DFT results

Calculations on monoclinic H2CdO2 with DFT (PBEsol) yield a lattice constant a of 6.569 Å, a lattice constant b of 10.05 Å, a lattice constant c of 3.431 Å, a density of 4.955 g/cm³, a mean distance to the nearest neighbour of 1.244 Å and a β of the conventional cell of 120.0 °. In experiments on H2CdO2 (Cm), b = 10.223 Å (X-ray diffraction, on the paper's own axes) and the density is 4814 kg/m³ (γ, 293 K).
With DFT (PBE), we obtain for ordered W0.5Mo0.5GeSi (P4mm, no. 99) (+1% strain applied along the [110] axis) a lattice constant a of 3.296 Å, a lattice constant c of 8.071 Å, a density of 9.112 g/cm³, a mean distance to the nearest neighbour of 2.641 Å, a shortest distance from Si to its first shell of neighbours of 2.627 Å and a longest distance from Si to its first shell of neighbours of 2.763 Å.
Calculations on N5 Nb1 Ti3 Zr1 (I4mm, no. 107) (+2.4% (001) biaxial strain) with r2SCAN meta-GGA yield a lattice constant a of 3.160 Å, a lattice constant c of 21.57 Å, a density of 6.133 g/cm³, a mean distance to the nearest neighbour of 2.112 Å, a shortest distance from Zr to its first shell of neighbours of 2.199 Å and a longest distance from Zr to its first shell of neighbours of 2.234 Å.
Calculations on Ge2 Ni2 Pt3 Si3 (Cmmm, no. 65) with PBE+D3(BJ) yield a lattice constant a of 3.929 Å, a lattice constant b of 27.46 Å, a lattice constant c of 2.699 Å, a density of 10.63 g/cm³, a mean distance to the nearest neighbour of 2.423 Å and a shortest distance from Si to its first shell of neighbours of 2.345 Å.
With r2SCAN meta-GGA, we obtain for Cu1 Zr1 (Cm, no. 8) a lattice constant a of 6.565 Å, a lattice constant b of 8.232 Å, a lattice constant c of 5.273 Å, a density of 7.400 g/cm³, a mean distance to the nearest neighbour of 2.631 Å and a β of the conventional cell of 102.8 °. In experiments on Cu1 Zr1 (amorphous), the density is 7.3 g/cm³.
With DFT (PBEsol), we obtain for B3 La1 O6 (C2/c, no. 15) (+1.2% (001) biaxial strain) a lattice constant a of 10.00 Å, a lattice constant b of 8.244 Å, a lattice constant c of 6.449 Å, a density of 4.210 g/cm³, a mean distance to the nearest neighbour of 1.485 Å and a shortest distance from O to its first shell of neighbours of 1.340 Å. Experiment gives B3 La1 O6 (C2/c) b = 8.165 Å (single crystal, single-crystal X-ray diffraction, on the paper's own axes). Experiment gives unstrained B3 La1 O6 (monoclinic, C2/c) a density of 4.18 g/cm³ (single crystal).
With DFT (PBE), we obtain for Hf2ZrTiO8 (Pmm2) a lattice constant a of 3.971 Å, a lattice constant b of 6.368 Å, a lattice constant c of 9.519 Å, a density of 4.306 g/cm³, a mean distance to the nearest neighbour of 1.942 Å and a shortest distance from Zr to its first shell of neighbours of 1.964 Å.
Calculations on Ge1 Hf2 O6 (C222, no. 21) (-1% (100) biaxial strain) with DFT (PBE) yield a lattice constant a of 6.158 Å, a lattice constant b of 10.09 Å, a lattice constant c of 6.504 Å, a density of 4.320 g/cm³, a mean distance to the nearest neighbour of 1.849 Å and a strain normal to the (100) plane of 1.377 %.
With DFT (PBEsol), we obtain for VCrB7C (Pm) (+0.75% biaxial strain in the (001) plane) a lattice constant a of 4.759 Å, a lattice constant b of 2.842 Å, a lattice constant c of 5.450 Å, a density of 4.295 g/cm³, a mean distance to the nearest neighbour of 1.791 Å and a shortest distance from C to its first shell of neighbours of 1.688 Å.
With DFT (PBE), we obtain for Hf3ZrSi4S4 (I4mm) a lattice constant a of 4.993 Å, a lattice constant c of 16.24 Å, a density of 7.114 g/cm³, a mean distance to the nearest neighbour of 2.603 Å, a shortest distance from S to its first shell of neighbours of 2.653 Å and a longest distance from S to its first shell of neighbours of 3.177 Å.
Calculations on β-SnTe (1.5 GPa) with DFT (PBEsol) yield a lattice constant a of 6.224 Å, a density of 6.786 g/cm³, a mean distance to the nearest neighbour of 3.112 Å, a shortest distance from Sn to its first shell of neighbours of 3.112 Å, a longest distance from Sn to its first shell of neighbours of 3.112 Å and a change in volume of -2.958 %. In experiments on SnTe (Fm-3m) at ambient pressure, the density is 6.445 g/cm³ (single crystal, 300 K). In experiments on SnTe (NaCl type, Fm-3m) at ambient pressure, a = 6.325 Å.
With DFT (PBEsol), we obtain for Ag3 As1 Ca3 P1 Sb1 (P-6, no. 174) (+0.5% (0001) biaxial strain) a lattice constant a of 7.194 Å, a lattice constant c of 4.288 Å, a density of 5.803 g/cm³, a mean distance to the nearest neighbour of 2.800 Å, a shortest distance from Sb to its first shell of neighbours of 2.817 Å and a longest distance from Sb to its first shell of neighbours of 3.118 Å.
Calculations on Ba3 O9 Ti2 Zr1 (P4/mmm, no. 123) (+0.5% (001) biaxial strain) with DFT (PBEsol) yield a lattice constant a of 4.083 Å, a lattice constant c of 12.06 Å, a density of 6.133 g/cm³, a mean distance to the nearest neighbour of 2.166 Å, a shortest distance from O to its first shell of neighbours of 1.940 Å and a longest distance from O to its first shell of neighbours of 2.126 Å.
With r2SCAN meta-GGA, we obtain for Hf3Zr2N5 (R-3m) (at 8 GPa) a lattice constant a of 3.180 Å, a lattice constant c of 39.11 Å, a density of 11.46 g/cm³, a mean distance to the nearest neighbour of 2.229 Å, a shortest distance from N to its first shell of neighbours of 2.202 Å and a longest distance from N to its first shell of neighbours of 2.298 Å.
With DFT (PBEsol), we obtain for Ni1 Pt7 (P2/m, no. 10) (+2% (001) biaxial strain) a lattice constant a of 4.833 Å, a lattice constant b of 2.799 Å, a lattice constant c of 8.914 Å, a density of 19.95 g/cm³, a mean distance to the nearest neighbour of 2.683 Å and a shortest distance from Ni to its first shell of neighbours of 2.641 Å.
Calculations on ordered Ge0.375Sn0.375Si0.25 (Cm, no. 8) (4.5 GPa) with DFT (PBE) yield a lattice constant a of 10.27 Å, a lattice constant b of 4.171 Å, a lattice constant c of 9.994 Å, a density of 4.887 g/cm³, a mean distance to the nearest neighbour of 2.466 Å and a shortest distance from Sn to its first shell of neighbours of 2.542 Å.
With DFT (PBEsol), we obtain for MgCo3O4 (P2/m) (-2.4% uniaxial strain along [010]) a lattice constant a of 3.060 Å, a lattice constant b of 2.794 Å, a lattice constant c of 8.312 Å, a density of 6.221 g/cm³, a mean distance to the nearest neighbour of 2.052 Å and a shortest distance from Mg to its first shell of neighbours of 2.072 Å.
Calculations on VMoS2Se2 (P-6m2) (at 4.5 GPa) with PBE+D3(BJ) yield a lattice constant a of 3.161 Å, a lattice constant c of 11.74 Å, a density of 6.029 g/cm³, a mean distance to the nearest neighbour of 2.417 Å, a shortest distance from Se to its first shell of neighbours of 2.438 Å and a longest distance from Se to its first shell of neighbours of 2.438 Å.
With DFT (PBEsol), we obtain for Ag5 Au4 Sn3 (P3m1, no. 156) a lattice constant a of 4.714 Å, a lattice constant c of 11.56 Å, a density of 12.57 g/cm³, a mean distance to the nearest neighbour of 2.853 Å, a shortest distance from Au to its first shell of neighbours of 2.820 Å and a longest distance from Au to its first shell of neighbours of 3.403 Å.
Calculations on Al1 N3 Sc2 (Immm, no. 71) with DFT (PBEsol) yield a lattice constant a of 3.057 Å, a lattice constant b of 4.410 Å, a lattice constant c of 9.146 Å, a density of 4.280 g/cm³ and a mean distance to the nearest neighbour of 2.125 Å.
Calculations on C7 Mo6 W1 (P-6m2, no. 187) (4 GPa) with DFT (PBEsol) yield a lattice constant a of 2.879 Å, a lattice constant c of 19.61 Å, a density of 9.952 g/cm³, a mean distance to the nearest neighbour of 2.173 Å, a shortest distance from C to its first shell of neighbours of 2.172 Å and a longest distance from C to its first shell of neighbours of 2.179 Å.
Calculations on Hf1 O8 Sn1 Zr2 (Amm2, no. 38) with DFT (PBEsol) yield a lattice constant a of 3.557 Å, a lattice constant b of 7.193 Å, a lattice constant c of 10.47 Å, a density of 7.533 g/cm³ and a mean distance to the nearest neighbour of 2.049 Å.
Calculations on Pr3MnSi2 (Pnma) with DFT (PBE) yield a lattice constant a of 11.97 Å, a lattice constant b of 4.326 Å and a lattice constant c of 11.73 Å.
With DFT (PBEsol), we obtain for Bi1 Fe1 O3 (R3c, no. 161) (spin-paired calculation) a lattice constant a of 5.402 Å, a lattice constant c of 12.85 Å, a density of 9.595 g/cm³ and a mean distance to the nearest neighbour of 2.005 Å. When Bi1 Fe1 O3 (rhombohedral R3c) is measured, the density is 8.33 g/cm³ (powder, X-ray density, XRD Rietveld). When Bi1 Fe1 O3 (rhombohedral, R3c) is measured, a = 5.579, c = 13.872 Å (ceramic, traces of Bi2Fe4O9, XRD Rietveld refinement).
With DFT (PBEsol), we obtain for Fe5 Mn1 (P2/m, no. 10) a lattice constant a of 2.401 Å, a lattice constant b of 3.943 Å, a lattice constant c of 6.831 Å, a density of 8.582 g/cm³, a mean distance to the nearest neighbour of 2.398 Å and a β of the conventional cell of 90.03 °.
With DFT (PBE), we obtain for Ir2RhNiAl4 (P4mm) (+0.75% biaxial strain in the (001) plane) a lattice constant a of 3.007 Å, a lattice constant c of 11.79 Å, a density of 10.18 g/cm³, a mean distance to the nearest neighbour of 2.575 Å, a shortest distance from Ir to its first shell of neighbours of 2.613 Å and a longest distance from Ir to its first shell of neighbours of 3.040 Å.
Calculations on Cu3Ti-type Cu3Sn with DFT-LDA yield a lattice constant a of 4.208 Å, a lattice constant b of 5.386 Å, a lattice constant c of 4.734 Å, a density of 9.574 g/cm³, a mean distance to the nearest neighbour of 2.566 Å and a shortest distance from Cu to its first shell of neighbours of 2.533 Å. Measurements on it find a = 4.32, b = 5.49, c = 4.74 Å (diffraction, on the paper's own axes) and a density of 8.9 g/cm³ (orthorhombic Cu3Ti type).
Calculations on Co2 Ge2 Sc1 (Pbcm, no. 57) with DFT (PBE) yield a lattice constant a of 7.659 Å, a lattice constant b of 6.963 Å and a lattice constant c of 5.297 Å.
With DFT (PBEsol), we obtain for ordered Cd0.5Zn0.5 (P-6m2, no. 187) a lattice constant a of 2.858 Å, a lattice constant c of 5.059 Å, a density of 8.248 g/cm³ and a mean distance to the nearest neighbour of 2.858 Å.
With DFT (PBEsol), we obtain for Mn1 Ni6 Pt1 (Fm-3m, no. 225) (+2.4% (111) biaxial strain) a lattice constant a of 7.210 Å, a density of 10.68 g/cm³, a mean distance to the nearest neighbour of 2.517 Å, a shortest distance from Pt to its first shell of neighbours of 2.517 Å, a longest distance from Pt to its first shell of neighbours of 2.580 Å and a strain normal to the (111) plane of -1.386 %.
With rev-vdW-DF2, we obtain for Mn1 P1 Te3 (C2/m, no. 12) (-2% (001) biaxial strain) a lattice constant a of 7.170 Å, a lattice constant b of 10.94 Å, a lattice constant c of 6.996 Å, a density of 6.063 g/cm³, a mean distance to the nearest neighbour of 2.481 Å and a shortest distance from P to its first shell of neighbours of 2.190 Å.
With DFT (PBEsol), we obtain for ordered In0.25Al0.75P0.5As0.5 (R3m, no. 160) (1 GPa) a lattice constant a of 3.998 Å, a lattice constant c of 78.27 Å, a density of 3.748 g/cm³, a mean distance to the nearest neighbour of 2.406 Å, a shortest distance from In to its first shell of neighbours of 2.490 Å and a longest distance from In to its first shell of neighbours of 2.613 Å.